DFT results

Compound  Symmetry  measured  Method  Remark  Net moment [μB per atom]
Cu6MoO8  Pm-3, No. 200  -  DFT-r2SCAN  the magnetic order is undecided  0.00
Ce2FeO5  Pnma, No. 62  -  DFT-r2SCAN  -  0.00
Fe5Ga3Ge2  P4/mmm  -  DFT-r2SCAN  -  0.00
Fe9Al7O24  P1  -  r2SCAN+U  the magnetic order is undecided  0.38
CaGaP  Pna2_1, No. 33  -  DFT-r2SCAN  -  0.00
1T-platinum disulfide  P-3m1, No. 164  -  rev-vdW-DF2  -  0.00
KGdS2  R-3m, No. 166  -  r2SCAN+rVV10  -  0.00
NaGdCu2F8  I422, No. 97  -  r2SCAN+U  the magnetic order is undecided  0.42
Ba2ZnSb2  Ibam  -  r2SCAN+rVV10  -  0.00
ZrTa3N4  Pm-3m  -  DFT-PBEsol  -  0.00
Ag3NSeO3  R3c  -  DFT-HSE06  -  0.00
Sm3Rh4As4  Immm, No. 71  -  DFT-r2SCAN  4f moments left out  0.00
GeVO4  I4_1md, No. 109  -  r2SCAN+U  -  0.00
CsCuHfSe3  Cmcm, No. 63  -  DFT-r2SCAN  -  0.00
CsAu3Ga2  Pnma, No. 62  -  DFT-r2SCAN  -  0.00
In4Sb3Se  I4/mmm, No. 139  -  r2SCAN+rVV10  -  0.00
H-type lanthanum disilicate  -  -  DFT-r2SCAN  -  0.00
Sr2RuTaO6  C2/m, No. 12  -  DFT-r2SCAN  -  0.10
MgTiN2  P2/c, No. 13  -  DFT-r2SCAN  -  0.00
strontium hexahydroxocuprate(II)  P2_1/c, No. 14  -  r2SCAN+U  the magnetic order is undecided  0.00
monoclinic perovskite bismuth manganite  C2/c, No. 15  saturation moment per atom 0.72 μB (monoclinic distorted perovskite, ceramic, 5 K, magnetometry)  r2SCAN+U  -  0.80
ordered In0.75Al1.25O3  Ia-3d, No. 230  -  DFT-r2SCAN  -  0.00
KAu3In4  C2/m  -  DFT-r2SCAN  -  0.00
K3Sc(BO3)2  P-3m1, No. 164  -  r2SCAN0  -  0.00
langasite-type Sr3Al3TaSi2O14  -  -  DFT-HSE06  -  0.00
Au2InGa2  P-3m1, No. 164  -  r2SCAN+rVV10  -  0.00
chalcopyrite zinc silicon phosphide  I-42d, No. 122  -  DFT-HSE06  -  0.00
GdScGe  I4/mmm  saturation moment per atom 2.333 μB (approximate)  DFT-r2SCAN  -  2.68
LiZnF3  R3c, No. 161  -  DFT-r2SCAN  -  0.00
La2Ir9B6  P6/mmm, No. 191  -  DFT-r2SCAN  -  0.00
Mg3Al4O9  Cmm2, No. 35  -  DFT-HSE06  -  0.00
CuZn2AlS4  I-4, No. 82  -  DFT-HSE06  -  0.00